Computed values

- Cd6S3Se2Te (P-4m2): DFT-PBEsol formation enthalpy -0.56 eV/atom
- Ba6Te2S3Se (C2): DFT-PBEsol formation enthalpy -1.99 eV/atom
- Li2SrSe2 (P-3m1): DFT-PBEsol formation enthalpy -1.57 eV/atom
- La3InO (P4/mmm): LAK (remark: doubtful: it relaxed to a cell whose proportions differ from the given one's by over 8%) formation enthalpy -1.45 eV/atom
- NbRuCu2 (P4/mmm): PET-MAD-S 1.6 (machine-learned potential) formation enthalpy -0.01 eV/atom
- Zr4Ga2CN (P-3m1): DFT-HSE06 (remark: doubtful: it includes the strain energy of another functional's geometry) formation enthalpy -1.07 eV/atom
- ordered Mg0.25Hg0.25Zn0.5S (I-42m): PET-OMat-S (machine-learned potential) formation enthalpy -0.78 eV/atom
- TiHf2B6 (P6/mmm): PET-OMAD-S (machine-learned potential) formation enthalpy -1.06 eV/atom
- CaMgPd2O6 (Amm2): DFT (LDA) formation enthalpy -1.79 eV/atom
- Pt2Si (Fm-3m): DFT-HSE06 (remark: doubtful: it includes the strain energy of another functional's geometry) formation enthalpy -0.85 eV/atom [experiment: Pt2Si (I4/mmm): formation enthalpy = -190 kJ/mol (298.15 K, calorimetry)]
- Ca2ZnO3 (C2/m): DFT-HSE06 formation enthalpy -2.41 eV/atom
- In5Ga2As3P4 (R3m): DFT-PBEsol formation enthalpy -0.22 eV/atom
- Mo2CuRuNi2Ga2 (C222): DFT (LDA) (remark: doubtful: it includes the strain energy of another functional's geometry) formation enthalpy -0.07 eV/atom
- LaY2Cu3O6 (C2/m): DFT-HSE06 formation enthalpy -2.54 eV/atom
- YCoGa5 (P4/mmm): DFT-PBEsol formation enthalpy -0.51 eV/atom
- WMoIrRh (Pmmm): r2SCAN+SOC formation enthalpy -0.24 eV/atom
- YGa3N4 (Pmm2): SevenNet-0 (machine-learned potential) formation enthalpy -0.65 eV/atom
- CsKSbF6 (P3m1): DFT-r2SCAN formation enthalpy -2.71 eV/atom
- BaHfN2 (I-42d): SevenNet-0+D3(BJ) (machine-learned potential) formation enthalpy -1.40 eV/atom
- PbO2 (C2/m): DFT-PBEsol formation enthalpy -0.85 eV/atom [experiment: PbO2 (P42/mnm): formation enthalpy = -274 kJ/mol (298 K)]
- KSrP (F-43m): DFT-HSE06 (remark: doubtful: it includes the strain energy of another functional's geometry) formation enthalpy -0.72 eV/atom
- CaLa2Ga3 (P4/mmm): r2SCAN+SOC formation enthalpy -0.57 eV/atom
- BaRh2Zn (R-3m): DFT-HSE06 formation enthalpy -0.41 eV/atom
- Ti3Cu (I4/mmm): TPSS formation enthalpy 0.03 eV/atom
- Sc2FeCuCo4C2 (I4/mmm): SOGGA formation enthalpy -0.24 eV/atom
- Li3AlGa2O6 (P-31m): DFT-PBEsol formation enthalpy -2.22 eV/atom
- AuPd2Al4 (Cmmm): r2SCAN+SOC formation enthalpy -0.66 eV/atom
- ordered Al0.5Ga1.5S3 (P1): PET-OMat-S+D3(BJ) (machine-learned potential) formation enthalpy -0.86 eV/atom
- CuZnAs (P63mc): DFT-r2SCAN formation enthalpy -0.11 eV/atom
- W2N (P63/mmc): DFT-PBEsol formation enthalpy -0.33 eV/atom [experiment: W2N (Fm-3m): formation enthalpy = -17 kcal/mol (298 K)]
- SnCdSe2 (Pmmn): optPBE-vdW formation enthalpy -0.42 eV/atom
- ordered InP0.75As0.25 (R-3m): optB88-vdW (remark: doubtful: it includes the strain energy of another functional's geometry) formation enthalpy -0.01 eV/atom